{"formula": "ScHfPd4", "sg": "C2/m", "xc": "r²SCAN", "field gradient Vzz (Sc) [×10²¹ V/m²]": 0.63, "field gradient's asymmetry (Sc)": 0.42, "quadrupole coupling size (Sc) [MHz]": 3.34, "highest NQR line (Sc) [MHz]": 0.702, "field gradient Vzz (Hf) [×10²¹ V/m²]": -6.09, "field gradient's asymmetry (Hf)": 0.24}
{"formula": "C12H10N2O4SZn", "sg": "C2/c", "xc": "r2SCAN+rVV10", "hole mass (along a) [m_e]": 0.75}
{"formula": "BaYAgTe2Se", "sg": "C2/m", "xc": "r2SCAN+rVV10", "distance to the next valence band [eV]": 0.12}
{"formula": "GdNiGe2", "sg": "Cmcm", "xc": "r²SCAN", "largest spin moment within a sphere [μB]": 7.09}
{"formula": "LiTl2MnBr5", "sg": "Cmc21", "xc": "r2SCAN+U+rVV10 shifted to the HSE06 gap", "refractive index at long wavelengths": 2.07, "electronic permittivity": 4.28, "refractive index at 589 nm": 2.15, "birefringence at long wavelengths": 0.034, "birefringence at 589 nm": 0.037, "Abbe number": 18}
{"formula": "Pt12Zn3Ge", "sg": "P4/mmm", "xc": "r²SCAN", "permittivity at 633 nm (ε1)": -1.1, "permittivity at 633 nm (ε2)": 44}
{"formula": "La2Y4Ge3O2", "sg": "I4/mmm", "xc": "r²SCAN", "electrons per atom (filled shells, Ge 4s)": 1.4, "band centre from the Fermi level (filled shells, Ge 4s) [eV]": -8.21, "electrons per atom (filled shells, Ge 4p)": 3.2, "band centre from the Fermi level (filled shells, Ge 4p) [eV]": -1.96, "electrons per atom (filled shells, O 2p)": 4.9, "band centre from the Fermi level (filled shells, O 2p) [eV]": -5.65}
{"formula": "Rb2AgAlAs2", "sg": "Ibam", "xc": "HSE06", "calculated band gap [eV]": 1.38}
{"formula": "Na4NpO5", "sg": "I4/m", "xc": "r2SCAN+U", "volume [Å³/atom]": 12.9, "experimental value": "volume = 13.10 Å³/atom (298 K, diffraction)"}
{"formula": "Y3RuAg2", "sg": "P4/mmm", "xc": "r²SCAN", "calculated band gap [eV]": 0.00}
{"formula": "La4Zn3In5", "sg": "Pm", "xc": "r²SCAN", "mean Bader basin volume (La) [Å³]": 24.8, "mean Bader basin volume (Zn) [Å³]": 22.6, "mean Bader basin volume (In) [Å³]": 30.1}
{"formula": "Ba6Te3SCl2", "sg": "C2/m", "xc": "r2SCAN+rVV10", "electrons per atom (filled shells, Ba 5p)": 6.0, "band centre from the Fermi level (filled shells, Ba 5p) [eV]": -14.92, "electrons per atom (filled shells, Te 5s)": 1.8, "band centre from the Fermi level (filled shells, Te 5s) [eV]": -11.70, "electrons per atom (filled shells, Te 5p)": 5.4, "band centre from the Fermi level (filled shells, Te 5p) [eV]": -3.46}
{"formula": "Co2AgZn3", "sg": "Cmmm", "xc": "r²SCAN", "states at the Fermi level [per eV per atom]": 0.24}
{"formula": "C7H2BrF4NO", "sg": "P-1", "xc": "r2SCAN+rVV10", "quadrupole coupling size (N) [MHz]": 5.42, "highest NQR line (N) [MHz]": 4.80, "field gradient Vzz (Br) [×10²¹ V/m²]": 85.4, "field gradient's asymmetry (Br)": 0.15, "quadrupole coupling size (Br) [MHz]": 637, "highest NQR line (Br) [MHz]": 320}
{"formula": "K4Pu3TiSe8", "sg": "R-3m", "xc": "r2SCAN+rVV10", "nearest neighbours (Ti–Se) [Å]": 2.73, "nearest neighbours (Pu–Se) [Å]": 2.91, "nearest neighbours (K–Se) [Å]": 3.23}
{"formula": "Ce2Pa2O7", "sg": "Fd-3m", "xc": "HSE06", "calculated least direct gap [eV]": 0.91}
{"formula": "Ba6RhP2Cl3", "sg": "C2/m", "xc": "r2SCAN+rVV10 shifted to the HSE06 gap", "refractive index at 589 nm (perpendicular to the ab plane)": 3.26, "refractive index at 589 nm (along a)": 3.67, "refractive index at 589 nm (along b)": 3.84}
{"formula": "Hf3Co4Zn", "sg": "R-3m", "xc": "r²SCAN", "mean Bader basin volume (Hf) [Å³]": 13.3, "mean Bader basin volume (Co) [Å³]": 15.9, "mean Bader basin volume (Zn) [Å³]": 13.4}
{"formula": "La3YGe2", "sg": "Immm", "xc": "r²SCAN", "elastic constant (C11) [GPa]": 89.2, "elastic constant (C12) [GPa]": 29.0, "elastic constant (C13) [GPa]": 27.5, "elastic constant (C22) [GPa]": 90.1, "elastic constant (C23) [GPa]": 41.3, "elastic constant (C33) [GPa]": 121}
{"formula": "MgHf3Rh4", "sg": "R-3m", "xc": "r²SCAN", "mean interband ε2 from 800 to 2500 nm": 19}
{"formula": "Mg3IrGa3", "sg": "C2/m", "xc": "r²SCAN", "colour CIELAB (L*)": 82, "colour CIELAB (a*)": 3, "colour CIELAB (b*)": 2, "colour CIELAB (C*)": 3}
{"formula": "C34H28N4", "sg": "C2/m", "xc": "r2SCAN+rVV10 shifted to the HSE06 gap", "refractive index at long wavelengths": 1.89, "electronic permittivity": 3.56, "refractive index at 589 nm": 2.00, "birefringence at long wavelengths": 0.631, "birefringence at 589 nm": 0.795, "onset of direct absorption at 1 per μm [eV]": 1.64}
{"formula": "MnPt6Ga", "sg": "P4/mmm", "xc": "r²SCAN", "reflectance (450 nm) [%]": 62, "reflectance (550 nm) [%]": 58, "reflectance (633 nm) [%]": 58, "reflectance (650 nm) [%]": 58}
{"formula": "Zr3PdCu2Al3", "sg": "P-62m", "xc": "r²SCAN", "states at the Fermi level [per eV per atom]": 0.44}